Formula & Symmetry & Case & Theory & Calculated VBM–CBM gap [eV] & observed \\
\hline
vacancy-ordered double perovskite PtCs2Cl6 & - & uniaxial strain ε = -0.8% along [110] & GW (G0W0 from r²SCAN) & 4.53 & unstrained PtCs2Cl6 (Fm-3m): optical gap = 2.16 eV (powder) \\
Ba5Hg & C2/m & - & HSE06 & 0.00 & - \\
Na2MnSnSe4 & I-4 & +1.2% uniaxial strain along [001] & HSE06 & 2.21 & - \\
C4I4S3 & P-1, no. 2 & - & rVV10 & 0.77 & - \\
Hf3Nb2O10 & R-3m & - & PBEsol+DMFT & 0.44 & - \\
Sn6H18F2N2Pd & C2/m & at 6 GPa & HSE06 & 2.36 & - \\
PbGe2H6 & C2/m, no. 12 & - & HSE06 & 0.45 & - \\
Cs3AlF6 & I4/mmm & - & HSE06 & 7.82 & - \\
InPd7 & I4/mmm, no. 139 & at 5 gigapascals & SCAN & 0.00 & - \\
GaAgP2Se6 & P-31c, no. 163 & - & B3LYP & 1.78 & GaAgP2Se6 (β, trigonal): band gap = 1.91 eV \\
Ge2N2O & Cmc21 & - & DD-r²SCANH & 5.51 & - \\
PbHfSiO5 & C2/c & - & PBEsol & 3.38 & - \\
Ni2In & Cmcm & +3% uniaxial strain along [100] & r²SCAN & 0.00 & - \\
Pb5S2Te3 & R-3m & - & PBEsol & 0.43 & - \\
Pd6CoFe & P4/mmm, no. 123 & at 10 gigapascals & PBEsol & 0.00 & - \\
MgCd2Hg2S5 & R3m & - & PBEsol & 0.41 & - \\